Calculated properties

At the DFT (PBE) level, Pt3PdGe4 (Pm) (+2% strain along [010], no Poisson relaxation) shows an average DOS within approximately ±0.2 eV of the Fermi level of 0.287 states/eV per atom, a total energy per atom referenced to zero strain of 3.655 meV per atom and a longitudinal stress in uniaxial tension (+) or compression (−) of 3.549 GPa.

According to PET-OMat-S (machine-learned potential), HfTa2TiO8 (Cmm2) (remark: without LO-TO splitting) has a maximum zone-center phonon frequency (no LO-TO splitting) of 697 cm⁻¹.

At the CHGNet 0.3.0 (machine-learned potential) level, KCaCO3F (P-6m2) shows an atomic volume of 15 Å3/atom. As measured, it has a volume of 14.34 Å³/atom (295 K, diffraction).

According to r2SCAN meta-GGA, a nanosheet of SnS (in-plane ε_xx = ε_yy = +1.5%) (remark: doubtful: it relaxed to a cell whose proportions differ from the given one's by over 8%) has a m_h* (harmonic average over directions) of 0.940 mₑ, a total energy per atom referenced to zero strain of 2.053 meV per atom and an average in-plane stress (tensile positive) of 0.595 N/m.

According to PBEsol+D3(BJ), CuCl2 (Fm-3m) has an atomic volume of 18 Å3/atom. In experiments on CuCl2 (C2/m), the volume is 21.92 Å³/atom (diffraction).

At the LAK level, TaWN2 (Imm2) (remark: doubtful: it includes the strain energy of another functional's geometry) shows a formation enthalpy of -0.7 eV atom⁻¹.

At the DFT (PBE) level, A15 V3Pt (Pm-3n) (+2% uniaxial strain along [001]) shows a volumetric mass density of 10.27 g cm⁻³, a mean distance to the closest neighbouring atom of 2.472 Å, a d_min(V–first shell) of 2.376 Å, a longest V–X distance (X = first-shell neighbor) of 2.988 Å and an average lateral strain of -0.457 %.

According to DFT (PBEsol), CdHg2Te3 (C2) (-0.75% [100] uniaxial strain) (remark: doubtful) has an average electron effective mass of 0.27 mₑ.

At the CHGNet 0.3.0 (machine-learned potential) level, Ce2YScO6 (P3m1) (4 GPa) shows an atomic volume of 14 Å3/atom.

According to DFT (PBEsol), Fe3Co2 (I4/mmm) (biaxially strained by +2.25% in the (001) plane) (remark: doubtful) has an average DOS within approximately ±0.2 eV of the Fermi level of 0.690 states/eV per atom, a spin polarisation near the Fermi level of -57.93 %, a maximum atom-resolved spin moment of 2.720 μB and a total energy per atom referenced to zero strain of 9.476 meV per atom.

According to DFT (PBEsol), B2 ZrRu (Pm-3m) (3 GPa) has an average DOS within approximately ±0.2 eV of the Fermi level of 0.296 states/eV per atom, a Fermi-surface average of v_F of 6.486 10⁵ m/s, a direction-averaged Drude plasma frequency of 5.062 eV and a direction-averaged ρλ of 15.28 10⁻¹⁶ Ω m².

According to rev-vdW-DF2, SnGe (P63/mmc) (remark: doubtful: it relaxed to a cell whose proportions differ from the given one's by over 8%) has an average DOS within approximately ±0.2 eV of the Fermi level of 0.587 states/eV per atom, a Fermi-surface average of v_F of 9.763 10⁵ m/s, an arithmetic mean of the Voigt and Reuss shear moduli of 14.25 GPa, a Young's modulus (Voigt–Reuss–Hill average) of 38.99 GPa, a total energy per atom referenced to the wurtzite (B4) structure of 117.3 meV per atom and a Poisson's ratio (Hill) of 0.368.

At the EAM (force field) level, TiTa (Pm-3m) shows a total energy with respect to the P3m1 structure of 19.00 meV per atom.

At the DFT (PBE) level, CuCl (Fm-3m) shows a computed E_g of 0.2 eV. Measurements on CuCl (F-43m) find a band gap of 3.4 eV.

According to DFT (PBEsol), TiTa3NbC5 (R3m) (-2% uniaxial strain along [0001]) has a lattice parameter a of 3.142 Å, a c lattice constant of 37.46 Å, a volumetric mass density of 11.56 g cm⁻³, a mean distance to the closest neighbouring atom of 2.195 Å, a d_min(Nb–first shell) of 2.215 Å and a longest Nb–X distance (X = first-shell neighbor) of 2.223 Å.

According to DFT (PBEsol), Mg4SnN4 (P-43m) (remark: doubtful) has a static k value of 12.

At the PET-OMat-S (machine-learned potential) level, Rb4RuS4 (P-43m) (remark: without LO-TO splitting) shows a maximum zone-center phonon frequency (no LO-TO splitting) of 353 cm⁻¹.

According to DFT (PBEsol), SrTl (Pm-3m) ((001) in-plane biaxial strain of +2.4%, no out-of-plane cell relaxation) has a mean distance to the closest neighbouring atom of 3.541 Å, a d_min(Tl–first shell) of 3.541 Å and a longest Tl–X distance (X = first-shell neighbor) of 3.541 Å.

At the vdW-DF-cx level, pyrite-type PdSe2 (biaxially strained by +3% in the (010) plane) shows an average DOS within approximately ±0.4 eV of the Fermi level of 0.558 states/eV per atom.

According to r2SCAN meta-GGA, a sheet of CoO2 (+3.2% uniaxial strain in its plane, at right angles to a shortest lattice vector, other dimensions held) (remark: doubtful: the cells may be in different spin or electronic states, so their differences needn't come from the stated change) has a computed E_g of 0.3 eV.

At the PET-OMat-S (machine-learned potential) level, Ag4Ga7Al (Amm2) shows a lowest zone-centre optic mode frequency (negative when imaginary) of 27.34 cm⁻¹.

At the DFT (PBEsol) level, HfPtSi (F-43m) shows a formation enthalpy of -1.0 eV atom⁻¹.

At the DFT (PBEsol) level, Al2PAs (R3m) (shear strain of +3.6% between the [0001] and [1-100] directions) shows a computed E_g^dir of 1.901 eV.

According to DFT (PBE), SnSi7C8 (R3m) (+2% biaxial strain in the (0001) plane) has an atomic volume of 12 Å3/atom.